Simulation summary

## Ta₃Os₂C₃ (tantalum osmium carbide) [I4/mmm]
r2SCAN meta-GGA results
K0: 341 GPa

## MgThN₂ (magnesium thorium nitride) [P3m1]
r2SCAN meta-GGA results
K0: 133 GPa

## GaBS₃ [R3̄c]
r2SCAN meta-GGA results
K0: 82 GPa

## TiVF₆ (titanium vanadium fluoride) [Fm3̄m]
r2SCAN meta-GGA results
K0: 101 GPa

## Mg₂In₃CrS₈ (magnesium indium chromium sulfide) [R3̄m]
r2SCAN meta-GGA results
K0: 75 GPa

## Cr₂Te₃ (chromium telluride) [P3̄1c]
r2SCAN meta-GGA results
K0: 45 GPa

## AlF₃ (aluminum fluoride) [P4₂/mnm]
r2SCAN meta-GGA results
K0: 86 GPa
experiment: AlF3 (R-3c): bulk modulus 53.06 GPa (powder, 295 K, diamond-anvil X-ray diffraction)

## SrY₂S₄ (strontium yttrium sulfide) [C2/m]
r2SCAN meta-GGA results
K0: 48 GPa

## Ti2GaN [P63/mmc]
r2SCAN meta-GGA results
K0: 172 GPa
experiment: bulk modulus 189 GPa (powder, synchrotron XRD in a diamond anvil cell to 50 GPa)

## tavorite-type LiVPO₄F
r2SCAN+U results
K0: 88 GPa

## tetragonal spinel Cu₂GeO₄
r2SCAN+U+rVV10 results
K0: 138 GPa

## ScVCoB6 [Pmma]
r2SCAN meta-GGA results
K0: 255 GPa

## W₂MoN₆ (tungsten molybdenum nitride) [Cmcm]
r2SCAN meta-GGA results
K0: 368 GPa

## Cu2CdO4 [Fd-3m]
r2SCAN meta-GGA results
K0: 166 GPa

## Mn-Au compound Mn₂Au₃ [I4/mmm]
r2SCAN meta-GGA results
K0: 127 GPa

## Al₄MnCo₄Mg₄Ge₃O₂₄ [R3̄]
r2SCAN meta-GGA results
K0: 230 GPa

## NdCuO₃ (neodymium copper oxide) [R3̄c]
r2SCAN+U results
K0: 182 GPa

## TeS₂ [P3̄m1]
r2SCAN+D4 results
K0: 30 GPa

## Hf-Fe-Co compound Hf₂Fe₃Co [R3̄m]
r2SCAN meta-GGA results
K0: 162 GPa

## VNiB (vanadium nickel boride) [P6̄2m]
r2SCAN meta-GGA results
K0: 277 GPa

## Fe₃O₃(OH)₃·H₂O [P2₁2₁2₁]
r2SCAN+U+rVV10 results
K0: 107 GPa

## ordered AlW₀.₅Mo₀.₅O₂Cl₄ [C2/m]
r2SCAN+U+rVV10 results
K0: 45 GPa

## Ba₃RhNb₄O₁₅ (barium rhodium niobium oxide) [P4/mbm]
r2SCAN meta-GGA results
K0: 164 GPa

## Ti-Mn-Zn-Ga compound Ti₂MnZnGa₄ [P4/mmm]
DFT (PBEsol) results
K0: 122 GPa

## CaCO₃ [R3m]
r2SCAN meta-GGA results
K0: 67 GPa
experiment: CaCO3 (R-3c): bulk modulus 67 GPa (powder, synchrotron X-ray diffraction to 1.75 GPa)

## TiV₃B₈ (titanium vanadium boride) [P6/mmm]
r2SCAN meta-GGA results
K0: 286 GPa

## YFe₂OsB₂ (yttrium iron osmium boride) [R3̄m]
r2SCAN meta-GGA results
K0: 194 GPa

## CuCrS₂ (copper chromium sulfide) [R3m]
r2SCAN meta-GGA results
K0: 101 GPa

## Na₃FeN₂ (sodium iron nitride) [Ia3̄]
r2SCAN meta-GGA results
K0: 66 GPa

## Pa₂InSb (protactinium indium antimonide) [I4/mmm]
r2SCAN meta-GGA results
K0: 88 GPa

## ordered AgThNTe₀.₅Se₀.₅ [R3m]
r2SCAN meta-GGA results
K0: 94 GPa

## GdRuO₄ (gadolinium ruthenium oxide) [Pca2₁]
r2SCAN meta-GGA results
K0: 113 GPa